{"formula": "Be2SiP2Se", "sg": "I-4m2, no. 119", "xc": "r2SCANh", "calculated E_gap [eV]": 2.00}
{"formula": "LaCo3O6", "sg": "Cmcm", "case": "temperature: 300", "xc": "r2SCAN meta-GGA", "r2SCAN-BTE phonon thermal conductivity at room temperature, maximised over all directions [W/mK]": 49.61, "isotropic average of the lattice thermal conductivity tensor at room temperature without isotopic disorder (phonon Boltzmann equation, r2SCAN meta-GGA) [W/mK]": 34.72, "τ_4ph⁻¹/τ_tot⁻¹ for heat-carrying modes (r2SCAN-BTE, T = 300 K) [%]": 2.5, "r2SCAN BTE mean free path Λ_50 at 50% thermal conductivity accumulation at room temperature [nm]": 41.9, "phononic thermal conductivity κ_ph parallel to the crystallographic a axis at room temperature from the BTE at the r2SCAN level [W/mK]": 41.02, "component of the lattice thermal conductivity tensor along b at room temperature (DFT-r2SCAN, BTE) [W/mK]": 49.61}
{"formula": "Lu3Sb2Te3", "sg": "I4/mmm, no. 139", "xc": "r2SCAN+rVV10", "V/N [Å3/atom]": 28.5}
{"formula": "Mg4NiO5", "sg": "P63/mmc, no. 194", "xc": "r2SCAN+U", "calculated direct band gap [eV]": 4.43}
{"formula": "BaAg4Cd(11-20) surface", "sg": "P-6m2, no. 187", "xc": "r2SCAN meta-GGA", "work function [eV]": 3.64}
{"formula": "Zr2MnNiPt2Sb3", "sg": "Imm2", "xc": "r2SCAN meta-GGA", "G [GPa]": 50, "elastic modulus (E) [GPa]": 134}
{"formula": "AgCu3O4", "sg": "P42/m, no. 84", "xc": "Boltzmann equation in r2SCAN+U", "relative contribution of phonon coherences to the lattice thermal conductivity at room temperature (BTE, r2SCAN+U) [%]": 1.97, "mean fractional phonon linewidth ⟨Γ/ω⟩ at room temperature from r²SCAN+U [%]": 1.1}
{"formula": "Pb4Ta6O19", "sg": "I23, no. 197", "xc": "r2SCAN meta-GGA", "enthalpy of formation [eV per atom]": -2.62}
{"formula": "D03 Cu3Al", "xc": "anisotropic Eliashberg theory in r2SCAN", "anisotropic Eliashberg Tc with the r2SCAN functional (incl. SOC correction, if any) [K]": 0.0}
{"formula": "NaLiZnTe2", "sg": "P3m1, no. 156", "xc": "r2SCAN meta-GGA", "high-frequency dielectric constant": 6.02, "frequency of the lowest-lying optic mode at the zone centre [cm^-1]": 54, "highest zone-centre phonon wavenumber with the longitudinal-optical (LO) correction [cm^-1]": 357, "mean polar phonon frequency [cm^-1]": 121}
{"formula": "Na5Ca3Pd", "sg": "P-62m", "xc": "r2SCAN, for the best-conducting or the mean polarisation", "lowest plasmon energy for the most conductive or the average polarisation [eV]": 7.25}
{"formula": "Ni3Ga3Si4(110) surface", "sg": "Im-3m, no. 229", "case": "non-spin-polarized", "xc": "r2SCAN meta-GGA", "work function [eV]": 4.47}
{"formula": "Ni6CrO8", "sg": "Cmmm, no. 65", "xc": "r2SCAN+U+rVV10", "calculated direct band gap [eV]": 1.37}
{"formula": "Zn2CoMn9N12", "sg": "P3m1, no. 156", "xc": "r2SCAN meta-GGA", "ρ_calc [g/cm³]": 5.39, "energy above the convex hull of competing phases [meV/atom]": 123, "cohesive energy (E_coh) [eV per atom]": 4.25, "total density of states (TDOS) at E_F [per eV per atom]": 0.29}
{"formula": "Mg2RhIrIn2", "sg": "P42/nnm", "xc": "DFT-LDA", "ρ_calc [g/cm³]": 8.13, "energy above the convex hull of competing phases [meV/atom]": -5, "total density of states (TDOS) at E_F [per eV per atom]": 0.30}
{"formula": "GeS2", "sg": "Ibam, no. 72", "xc": "HSE06+D3", "V/N [Å3/atom]": 24.7, "measured": "GeS2 (I-42d): volume 22.88 Å³/atom (diffraction)"}
{"formula": "In2GeSe", "sg": "I-42d, no. 122", "case": "carriers: electrons", "xc": "HSE06 hybrid DFT", "smallest vertical energy difference, up to 5 eV, between the electron band and the next band near the conduction band edge in HSE06 [eV]": 1.66}
{"formula": "Cd2In3AlGe2P8", "sg": "P-4", "xc": "HSE06 hybrid DFT", "magnetic moment [μ_B/atom]": 0.00}
{"formula": "Zr", "sg": "R-3m", "case": "(0001) surface", "xc": "r2SCAN+D4", "surface energy σ [J/m2]": 1.74, "measured": "Zr (α (hcp), P63/mmc): mean surface energy 1.9 J/m²"}
{"formula": "orthorhombic PdSe2", "xc": "r2SCAN+rVV10", "magnetic moment [μ_B/atom]": 0.00}
{"formula": "MnTiO3", "sg": "R3c", "xc": "HSE06, on the structure from r2SCAN+U", "high-frequency dielectric constant": 5.19}
{"formula": "Li2Ti4O9", "sg": "P21/m, no. 11", "xc": "HSE06 hybrid DFT", "enthalpy of formation [eV per atom]": -3.00}
{"formula": "GdMnCu4(111) surface", "sg": "F-43m, no. 216", "xc": "r2SCAN meta-GGA", "surface energy σ [J/m2]": 1.44}
{"formula": "PbSiF6(11-20) surface", "sg": "R-3m, no. 166", "xc": "r2SCAN+rVV10", "surface energy σ [J/m2]": 0.40}